Calculated properties

lanthanum scandate (LaScO<sub>3</sub>) (space group R-3), at the lattice parameters of LaLuO<sub>3</sub>; LAK; theoretical minimum direct band gap: 4.627 eV [experiment: unstrained LaScO3 (Pnma): band gap 6.0 eV (onset of optical conductivity)]
InAl<sub>2</sub>P<sub>2</sub>Sb (space group I-4m2), at a pressure of 8 GPa; r²SCANh; theoretical band gap: 1.62 eV
SrCaRh<sub>3</sub>Zn (space group R3m); DFT (r2SCAN); density: 7.567 g/cm3; average nearest-neighbour interatomic distance: 2.769 Å; mean separation ⟨d⟩ between strontium and its 16 closest neighbors: 3.193 Å; mean separation ⟨d⟩ between calcium and its 16 closest neighbors: 3.192 Å
VWCN (space group Pmn2<sub>1</sub>), at the lattice parameters of NbWCN; PBEsol+DMFT; theoretical band gap: 0.00 eV
boron monoselenide (BSe) (space group R-3m), at a pressure of 1.5 GPa; PBEsol+D3(BJ); wavenumber of the lowest-lying optical phonon at the Brillouin zone centre (negative if imaginary): 127.7 cm-1
H<sub>2</sub>As<sub>2</sub>ZrO<sub>6</sub> (space group P-3); rVV10; bulk modulus B: 35 GPa
RaSrS<sub>2</sub> (space group R-3m); DFT (r2SCAN); a: 4.465 Å; unit-cell edge length c: 22.05 Å; density: 4.942 g/cm3; average nearest-neighbour interatomic distance: 3.123 Å; mean separation ⟨d⟩ between sulfur and its 6 closest neighbors: 3.169 Å
Ge3Si2C (space group I-4m2), +1% biaxial strain in the (001) plane; PET-MAD-S 1.6 (machine-learned potential); volume: 18.2 Å^3/atom
Hf2ZrTiO8 (space group Cmm2); r²SCAN+D3(BJ)-ATM; wavenumber of the lowest-lying optical phonon at the Brillouin zone centre (negative if imaginary): 79.63 cm-1; average electronic part of the relative permittivity: 5.024; isotropically averaged refractive index n(λ → ∞): 2.241
PtRh<sub>2</sub>Cu (space group Cmmm); DFT-PBEsol (remark: without LO-TO splitting); highest optical phonon frequency at Γ: 256 cm-1
Li<sub>3</sub>Cu (space group Pmm2); DFT (LDA); DOS within ~0.2 eV of E<sub>F</sub>: 0.398 states/eV per atom; mean Fermi velocity ⟨v<sub>F</sub>⟩: 6.891 10⁵ m/s; ħω_p (directional average): 6.406 eV; ρ<sub>0λ</sub> averaged over transport directions: 9.529 10⁻¹⁶ Ω m²
Ti2N2O (space group C2/m); BEEF-vdW; theoretical minimum direct band gap: 0.812 eV